AlAgSc (Amm2); r2SCAN+rVV10; calculated band-gap energy: 0.0 eV
In3Pd2 (P-3m1); DFT-PBEsol; ab-plane electron-phonon resistivity at 300 K: 8.002 μΩ cm; c-axis ρe-ph at 300 K: 12.44 μΩ cm; electron-phonon interaction constant lambda: 0.240; average distance an electron travels between collisions at 300 K: 16.65 nm
Sn7GeAs8Se8 (P2), at 4 GPa; r2SCAN+D3(BJ); distance from arsenic to the furthest atom in its first coordination sphere: 2.617 Å; volumetric strain: -11.54 %
Al2In4PSb5 (P3m1), +3% biaxial strain in the (0001) plane, other dimensions held; DFT-PBEsol (remark: without LO-TO splitting); highest optical phonon frequency at Γ: 309 cm-1
ScBC (P63/mmc); rev-vdW-DF2; average DOS within approximately ±0.2 eV of the Fermi level: 0.126 states/eV per atom
BiP3S2Te4 (R3m); HSE06+D3(BJ); calculated Eg^dir: 0.270 eV
BaCaHgSb2 (Cmc21); DFT (LDA) (remark: doubtful: the gap is so narrow that the bands may be crossed or inverted); calculated band-gap energy: 0.1 eV
CuSi2 (Fm-3m); DFT-PBEsol; mean atomic volume: 15 Å3/atom
B7NP6 (I-4m2); DFT-HSE06; E_f: -0.4 eV atom⁻¹
KRbSe (P4/nmm); DFT-HSE06; mean atomic volume: 38 Å3/atom
Ga3AgSc2 (Pmm2); PET-OMat-S (machine-learned potential) (remark: without LO-TO splitting); highest optical phonon frequency at Γ: 237 cm-1
In2AgNaS2Te2 (C2); DFT-r2SCAN; mh* (harmonic average over directions): 0.398 mₑ
Al2PAs (P3m1), at 1 GPa; DFT-r2SCAN; minimum optical phonon frequency ω_min at the Γ point (imaginary modes negative): 92.93 cm-1; κl,avg (300 K): 61.83 W m-1 K-1; lattice contribution to the thermal conductivity normal to the c axis at 300 K: 68.75 W m-1 K-1; c-axis phonon thermal conductivity κph at T = 300 K: 47.98 W m-1 K-1; average lattice thermal conductivity of the isotopically pure crystal at 300 K: 61.83 W m-1 K-1
TiIrCu (Cmcm), at 2.5 GPa; DFT-HSE06; calculated band-gap energy: 0.0 eV
PbSnGeSi (I212121); PET-OMAD-S (machine-learned potential); arithmetic mean of the Voigt and Reuss shear moduli: 21.53 GPa; Young's modulus (Voigt–Reuss–Hill average): 56.35 GPa; highest Gamma-point phonon wavenumber of the calculated cell: 341.6 cm-1; mixing energy relative to Sn2GeSi and Pb2GeSi in the I212121 structure: -3.016 meV per atom; Poisson's ratio from the Hill-averaged bulk and shear moduli: 0.308; vL (polycrystal): 3.552 km s⁻¹
YSeO3F (P21/m), -0.75% uniaxial strain along [100]; DFT-r2SCAN; minimum optical phonon frequency ω_min at the Γ point (imaginary modes negative): 49.38 cm-1; one-third of the trace of the high-frequency dielectric tensor: 2.817; long-wavelength refractive index n∞ averaged over polarisation directions: 1.679
MgLa2SnO6 (R-3), +2.4% uniaxial strain along [0001], other dimensions held; optPBE-vdW; minimum optical phonon frequency ω_min at the Γ point (imaginary modes negative): -47.44 cm-1
AlCuNb2 (I4/mmm); PBEsol+DMFT; largest persistent d-electron local moment in the paramagnet: 0.086 Bohr magnetons; largest instantaneous d-electron local moment: 1.743 Bohr magnetons; mass enhancement m*/m: 1.102
BiCa4S2Br (I4/mmm); DFT-PBEsol (remark: doubtful); static dielectric constant: 20
GaZn2Ti3 (P4/mmm), +0.75% biaxial strain in the (001) plane; HISS; calculated band-gap energy: 0.0 eV
Mg3Y2Sc (P4/mmm); WC; E_f: -0.1 eV atom⁻¹
TaSi3C4 (R3m); DFT-r2SCAN; mean atomic volume: 11 Å3/atom
beryllium selenide (P42/mnm); SCAN; E_f: -0.9 eV atom⁻¹
GaCo2Sr2Ge (P4mm); DFT-HSE06 (remark: doubtful: a missing or small moment may come from starting with too little spin, or none); mean atomic volume: 24 Å3/atom
CuPdLaCa (Amm2); MACE-MPA-0 (machine-learned potential); compression modulus: 45 GPa
Cu2Ti (Fd-3m); PBEsol+SOC; average DOS within approximately ±0.2 eV of the Fermi level: 1.199 states/eV per atom; maximum atom-resolved spin moment: 1.076 Bohr magnetons; largest orbital moment magnitude on any atom: 0.013 Bohr magnetons
CaCdSi2N4 (I-4); SevenNet-0 (machine-learned potential) (remark: without LO-TO splitting); highest optical phonon frequency at Γ: 847 cm-1
LaNi4Cu (F-43m); DFT-PBEsol; E_f: -0.2 eV atom⁻¹; vs expt.: LaNi4Cu (P6/mmm): formation enthalpy -34.2 kcal/mol (298 K, aluminum solution calorimetry)
alpha-magnesium sulfate, at 7.5 GPa; DFT-PBEsol; compression modulus: 107 GPa; vs expt.: MgSO4 (Cmcm): bulk modulus 64.11 GPa (neutron powder diffraction to 6.4 GPa at room temperature)
Zn2Ag2Y (I4/mmm), -1.2% biaxial strain in the (110) plane; DFT-HSE06; mean atomic volume: 19 Å3/atom
CaNaAt3 (P63/mmc), at 1 GPa; HSEsol; calculated Eg^dir: 2.333 eV
Hg2STe (R3m); DFT-PBEsol (remark: without LO-TO splitting); highest optical phonon frequency at Γ: 261 cm-1